DFT results

At the DSH level, rhombohedral Cd2HfTiO6 (space group R3) shows a calculated minimum direct band gap of 5.508 eV.
At the PBEsol level, monoclinic CdSr4O5 (space group C2/m) shows a calculated minimum direct band gap of 2.490 eV.
At the DD-r2SCANH level, C26H12S8 (space group P-1) (at 1 GPa) shows a calculated minimum direct band gap of 2.469 eV.
According to DD-r2SCANH, RbAuS2 (space group Cmcm) has a calculated minimum direct band gap of 3.111 eV.
At the HSE06+D3 level, hcp Ar (space group P63/mmc) shows a calculated minimum direct band gap of 10.20 eV, a Voigt–Reuss–Hill shear modulus of 1.27 GPa, an isotropic Young's modulus in the Voigt–Reuss–Hill (VRH) scheme of 3.26 GPa, an E − E_fcc of 0.39 meV atom⁻¹ and an isotropic Poisson ratio (VRH) of 0.286. As measured, Ar (solid, Fm-3m) has a band gap of 14.17 eV (exciton absorption spectrum), a shear modulus of 1 GPa (76.8 K, Hill average of single-crystal elastic constants), a Young's modulus of 3.5 GPa (0 K) and a Poisson's ratio of 0.27 (60 K, sonic).
At the GW (G0W0 from r2SCAN) level, InSiO3 (space group P-31m) (-3% uniaxial strain along [1-100], other dimensions held) shows a calculated minimum direct band gap of 4.727 eV.
According to HSE06+D3, C4H8N2O2Se (space group P-1) (at 4.5 GPa) has a calculated minimum direct band gap of 3.215 eV and a harmonic average of the effective mass of holes over crystal directions of 2.441 mₑ.
At the HSE06 level, rhombohedral Sr2NI (space group R-3m) shows a calculated minimum direct band gap of 2.910 eV, a Voigt–Reuss–Hill shear modulus of 27.00 GPa, an isotropic Young's modulus in the Voigt–Reuss–Hill (VRH) scheme of 67.48 GPa, a single-crystal elastic constant C11 of 87.41 GPa, a single-crystal elastic constant C12 of 30.34 GPa and a single-crystal elastic constant C13 of 21.57 GPa.
At the HSE06+D3(BJ) level, monoclinic C12Br8N4S2 (space group C2/m) (at the lattice parameters of C12Cl8N4S2) (remark: doubtful: the gap is so narrow that the bands may be crossed or inverted) shows a calculated minimum direct band gap of 0.047 eV.
At the rMGGAC level, 1T-PtS2 (+1.12% shear, axes [1-100] and [0001]) shows a calculated minimum direct band gap of 1.413 eV.
According to HSE06, monoclinic Sc4SiO8 (space group C2/m) has a calculated minimum direct band gap of 5.396 eV.
According to HSE06, cubic Cs2CuIrI6 (space group Fm-3m) has a calculated minimum direct band gap of 0.787 eV.
According to r²SCAN, hexagonal ScInS2 (space group P63/mmc) has a calculated minimum direct band gap of 1.614 eV.
According to B1WC, monoclinic CsKIn2O2 (space group Cm) has a calculated minimum direct band gap of 2.066 eV.
According to HSE06, tetragonal Na2ZnTiTe4 (space group I-4) has a calculated minimum direct band gap of 2.033 eV and a harmonic average of the effective mass of holes over crystal directions of 0.863 mₑ.
According to LDA, triclinic C8H12N4 (space group P-1) (uniaxial strain ∥ [001]: +2.4%) has a calculated minimum direct band gap of 2.966 eV.
According to r²SCAN, rhombohedral KNaBeGeI6 (space group R3) has a calculated minimum direct band gap of 3.434 eV.
At the HSE06+D3(BJ) level, triclinic BiAs7O12 (space group P1) shows a calculated minimum direct band gap of 3.644 eV.
According to PBEsol, rhombohedral InGaZnO4 (space group R3m) ((10-10) in-plane biaxial strain of +1.5%, no out-of-plane cell relaxation) has a calculated minimum direct band gap of 1.000 eV. In the lab, unstrained InGaZnO4 (R-3m) shows a band gap of 3.27 eV (powder, optical gap).
At the HSE06 level, trigonal Ge2SnS3Se3 (space group P3m1) shows a calculated minimum direct band gap of 1.089 eV.
At the HSE06+D3(BJ) level, monoclinic Zn4SbP3Cl4 (space group Cm) shows a calculated minimum direct band gap of 1.451 eV.
At the MS1 level, C6H12Bi2O8 (space group P-1) shows a calculated minimum direct band gap of 2.439 eV.
According to DD-RSH-CAM, hexagonal W2MoSe6 (space group P-6m2) has a calculated minimum direct band gap of 1.766 eV.
According to r2SCANh, rhombohedral BaCdPCl (space group R3m) (at the lattice parameters of BaSrPCl) has a calculated minimum direct band gap of 1.877 eV.